Simulation summary

Crystal	Symmetry	Case	Functional	Remark	Result	experimental value
CoNiAl2	Cmmm	-	WC	doubtful: it includes the strain energy of another functional's geometry	energy of formation -0.61 eV/atom	-
orthorhombic Mo<sub>3</sub>WS<sub>8</sub>	No. 44	-	GFN1-xTB (tight binding)	doubtful: it relaxed to a cell whose proportions differ from the given one's by over 8%	calculated smallest direct gap 1.248 eV	-
trigonal Sn<sub>7</sub>Si	No. 156	-	GFN1-xTB (tight binding)	-	volume 32.6 Å³/atom	-
cubic LaRu<sub>4</sub>P<sub>12</sub>	No. 204	under uniaxial strain of -1% in the [001] direction	PET-MAD-S 1.6 (machine-learned potential)	-	energy relative to the unstrained cell 1.232 meV/atom; uniaxial stress, positive in tension -2.570 GPa	-
Ga<sub>2</sub>SeS	-	atomically thin sheet	SevenNet-l3i5+D3(BJ) (machine-learned potential)	-	lowest optical phonon at the zone centre (negative if imaginary) 49.27 cm⁻¹	-
hexagonal Nd<sub>2</sub>Fe<sub>12</sub>P<sub>7</sub>	No. 174	-	GGA-PBE	-	lattice constant a 9.029 Å; lattice constant c 3.686 Å	a = 9.28, c = 3.705 Å (diffraction)
hexagonal TaV<sub>4</sub>WC<sub>6</sub>	No. 174	-	r2SCAN meta-GGA	-	volume 9.9 Å³/atom	-
tetragonal niobium oxide arsenate	No. 129	-	HSE06@PBE	-	calculated smallest direct gap 5.463 eV	-
trigonal CdZnS<sub>2</sub>	No. 156	+3% equibiaxial strain in (0001)	GGA-PBE	-	hole mass (harmonic mean over directions) 0.378 m_e; energy relative to the unstrained cell 12.35 meV/atom; mean in-plane stress, positive in tension 2.939 GPa	-
hexagonal ferric chloride	No. 193	-	SevenNet-0 (machine-learned potential)	doubtful: it includes the strain energy of another functional's geometry	energy of formation -0.75 eV/atom	FeCl3 (BiI3 type, R-3): formation enthalpy -95.46 kcal/mol, or -1.035 eV/atom (298 K)
orthorhombic HfTi<sub>5</sub>Si<sub>6</sub>	No. 47	external pressure of 20 GPa	r2SCAN meta-GGA	-	density of states within about 0.4 eV of the Fermi level 0.464 states/eV per atom	-
TiSi4C5	R3m	-1.2% biaxial strain in the (11-20) plane	MACE-MPA-0 (machine-learned potential)	-	energy relative to the unstrained cell 4.061 meV/atom; mean in-plane stress, positive in tension -4.918 GPa	-